Ge (P42/mnm) by MS2 => calculated largest eigenvalue gap in the neighborhood of the Fermi level 1.205 eV, calculated ε(lowest unoccupied) − ε(highest occupied) 1.205 eV
chalcopyrite AgAlSe2, Co incorporated on the Al sublattice, with 6.25% cobalt by HSE06 (remark: doubtful) => calculated largest eigenvalue gap in the neighborhood of the Fermi level 1.396 eV; vs measured: undoped AgAlSe2 (I-42d): band gap 2.55 eV
LiNbO3-type MgTiO3 (R3c) by DD-r2SCANH => calculated largest eigenvalue gap in the neighborhood of the Fermi level 5.834 eV, calculated ε(lowest unoccupied) − ε(highest occupied) 5.834 eV; vs measured: MgTiO3 (geikielite, R-3): band gap 3.7 eV
InGaP2 (P1) by TASK => calculated largest eigenvalue gap in the neighborhood of the Fermi level 2.180 eV, calculated ε(lowest unoccupied) − ε(highest occupied) 2.180 eV; vs measured: InGaP2 (alloy, F-43m): band gap 1.9 eV (295 K)
LuSi2TaO8 (I-4m2), neutral O vacancy (site 1 of 2), supercell of 36 atoms by r2SCAN => calculated largest eigenvalue gap in the neighborhood of the Fermi level 2.111 eV, calculated ε(lowest unoccupied) − ε(highest occupied) 2.111 eV
oxide argyrodite Li6PO5Br, neutral O vacancy (6-fold site), supercell of 52 atoms by PBEsol => calculated largest eigenvalue gap in the neighborhood of the Fermi level 3.368 eV, calculated ε(lowest unoccupied) − ε(highest occupied) 2.172 eV
TlZnCl3 (Cc) by RS-DDH => calculated largest eigenvalue gap in the neighborhood of the Fermi level 6.731 eV, calculated ε(lowest unoccupied) − ε(highest occupied) 6.731 eV
GeSi13 (Cm) by mBJ => calculated largest eigenvalue gap in the neighborhood of the Fermi level 1.239 eV, calculated ε(lowest unoccupied) − ε(highest occupied) 1.239 eV
TiSn3S8 (P3m1) by DD-r2SCANH => calculated largest eigenvalue gap in the neighborhood of the Fermi level 1.559 eV, calculated ε(lowest unoccupied) − ε(highest occupied) 1.559 eV
InGa3Te2Se2 (P3m1), neutral In-on-Se antisite (site 3 of 4), supercell of 48 atoms by PBE0 (remark: doubtful: a hybrid seldom loses a moment, so this one has probably kept a false state from its start) => calculated largest eigenvalue gap in the neighborhood of the Fermi level 0.637 eV, calculated ε(lowest unoccupied) − ε(highest occupied) 0.000 eV, net spin magnetic moment per cell 0.000 μ_B, highest spin moment of any atom 0.000 μ_B
Ba2TiS3Se (Immm), Cl incorporated on the Se sublattice, 1/5 substitution by HSE06 (remark: doubtful: a missing or small moment may come from starting with too little spin, or none) => calculated largest eigenvalue gap in the neighborhood of the Fermi level 0.659 eV, calculated ε(lowest unoccupied) − ε(highest occupied) 0.000 eV, net spin magnetic moment per cell 0.000 μ_B, highest spin moment of any atom 0.000 μ_B
wolframite-type MgMoO4 (P2/c), Sc incorporated on the Mo sublattice, 1/4 substitution by M05 => calculated largest eigenvalue gap in the neighborhood of the Fermi level 3.250 eV, calculated ε(lowest unoccupied) − ε(highest occupied) 3.250 eV, net spin magnetic moment per cell 3 μ_B, highest spin moment of any atom 0.820 μ_B; vs measured: undoped MgMoO4 (C2/m): band gap 4.97 eV (single crystal, optical absorption edge)
Al8P2As3Sb3 (Cm), neutral Al vacancy (site 1 of 8), supercell of 32 atoms by vdW-DF2 => calculated largest eigenvalue gap in the neighborhood of the Fermi level 0.569 eV, calculated ε(lowest unoccupied) − ε(highest occupied) 0.000 eV
Pb3SeTe2 (P-1), neutral Pb vacancy (next to 3 Se and 3 Te), supercell of 24 atoms by HSE06 => calculated largest eigenvalue gap in the neighborhood of the Fermi level 0.940 eV, calculated ε(lowest unoccupied) − ε(highest occupied) 0.000 eV
KO2Cl (Cmcm), P incorporated on the O sublattice, with 6.25% phosphorus by HSE06 (remark: doubtful) => calculated largest eigenvalue gap in the neighborhood of the Fermi level 2.110 eV
In5Al2PAs6 (Imm2), Hf incorporated on the In sublattice (site 2 of 5), 1/10 substitution by LDA => calculated largest eigenvalue gap in the neighborhood of the Fermi level 0.414 eV, calculated ε(lowest unoccupied) − ε(highest occupied) 0.000 eV
K2AgBi (Cmcm) by HSE06 => calculated largest eigenvalue gap in the neighborhood of the Fermi level 1.339 eV, calculated ε(lowest unoccupied) − ε(highest occupied) 1.339 eV
Ag2BiInS4 (Pmn21), Cl incorporated on the S sublattice (site 2 of 3), with 12.5% chlorine by HSE06 => calculated largest eigenvalue gap in the neighborhood of the Fermi level 1.432 eV, calculated ε(lowest unoccupied) − ε(highest occupied) 0.000 eV
Mo2SSe2Te, Sb incorporated on the Te sublattice in a sheet, with 12.5% antimony by N12-SX => calculated largest eigenvalue gap in the neighborhood of the Fermi level 1.083 eV, calculated ε(lowest unoccupied) − ε(highest occupied) 0.614 eV, net spin magnetic moment per cell 1 μ_B, highest spin moment of any atom 0.277 μ_B
Mg4AlTaO8 (F-43m), Hf substituting for Ta, 1 in 4 by HSE06 => calculated largest eigenvalue gap in the neighborhood of the Fermi level 6.147 eV, calculated ε(lowest unoccupied) − ε(highest occupied) 0.000 eV, net spin magnetic moment per cell 0.986 μ_B, highest spin moment of any atom 0.053 μ_B
SiGe (P-4m2), Sn incorporated on the Ge sublattice (next to 2 Ge and 2 Si), 1/32 substitution by GW (G0W0 from r2SCAN) => calculated largest eigenvalue gap in the neighborhood of the Fermi level 0.698 eV, calculated ε(lowest unoccupied) − ε(highest occupied) 0.698 eV; vs measured: Si0.5Ge0.5 (alloy, amorphous): optical gap 1.43 eV (film, hydrogenated a-Si,Ge:H, about 50 at.% Ge, magnetron sputtered, Tauc plot)
CaNiPt3O8 (R-3m) by HSE06 => calculated largest eigenvalue gap in the neighborhood of the Fermi level 3.651 eV, calculated ε(lowest unoccupied) − ε(highest occupied) 3.651 eV, highest spin moment of any atom 1.764 μ_B
Hf3TiS5Se3, neutral Se vacancy (site 3 of 3) in a sheet, 36-atom cell by HISS (remark: doubtful: a hybrid seldom loses a moment, so this one has probably kept a false state from its start) => calculated largest eigenvalue gap in the neighborhood of the Fermi level 1.316 eV, calculated ε(lowest unoccupied) − ε(highest occupied) 1.316 eV, net spin magnetic moment per cell 0.000 μ_B, highest spin moment of any atom 0.820 μ_B
MgVO3 (Cmcm), Mo substituting for V, 1 in 6 by r2SCAN+rVV10 => calculated largest eigenvalue gap in the neighborhood of the Fermi level 2.156 eV, calculated ε(lowest unoccupied) − ε(highest occupied) 0.856 eV
ZrNCl, sheet by r2SCAN => calculated largest eigenvalue gap in the neighborhood of the Fermi level 2.248 eV, calculated ε(lowest unoccupied) − ε(highest occupied) 2.248 eV
Dion–Jacobson layered perovskite CsBiNb2O7, F incorporated on the O sublattice (site 4 of 4), 1/28 substitution by LC-ωPBE (remark: doubtful: the run may have ended in a false, metastable or unconverged electronic or spin state) => calculated largest eigenvalue gap in the neighborhood of the Fermi level 6.159 eV, calculated ε(lowest unoccupied) − ε(highest occupied) 0.000 eV, net spin magnetic moment per cell 0.000 μ_B, highest spin moment of any atom 0.000 μ_B
BaSrCa2Sb2O (I4mm) by HSE06 => calculated largest eigenvalue gap in the neighborhood of the Fermi level 1.236 eV, calculated ε(lowest unoccupied) − ε(highest occupied) 1.236 eV
CdHgZn2Te4 (Amm2), neutral Cd-on-Hg antisite, 32-atom cell by DD-RSH-CAM => calculated largest eigenvalue gap in the neighborhood of the Fermi level 1.561 eV, calculated ε(lowest unoccupied) − ε(highest occupied) 1.561 eV
MgZn5SeTe5 (P3m1), neutral interstitial Zn, supercell of 36 atoms by PBE0-1/3 => calculated largest eigenvalue gap in the neighborhood of the Fermi level 2.837 eV, calculated ε(lowest unoccupied) − ε(highest occupied) 2.837 eV
MgZn4Te5 (I-4m2), Ga incorporated on the Zn sublattice (site 1 of 2), 1/12 substitution by HSE06 => calculated largest eigenvalue gap in the neighborhood of the Fermi level 1.650 eV, calculated ε(lowest unoccupied) − ε(highest occupied) 0.000 eV
Rb2KAg3Sb2 (R-3m), Na incorporated on the K sublattice, 1/4 substitution by HSE06 => calculated largest eigenvalue gap in the neighborhood of the Fermi level 1.558 eV, calculated ε(lowest unoccupied) − ε(highest occupied) 1.558 eV
HMnNiO3 (Cmc21), Al incorporated on the Mn sublattice, 1/4 substitution by r2SCAN => calculated largest eigenvalue gap in the neighborhood of the Fermi level 1.631 eV, calculated ε(lowest unoccupied) − ε(highest occupied) 1.631 eV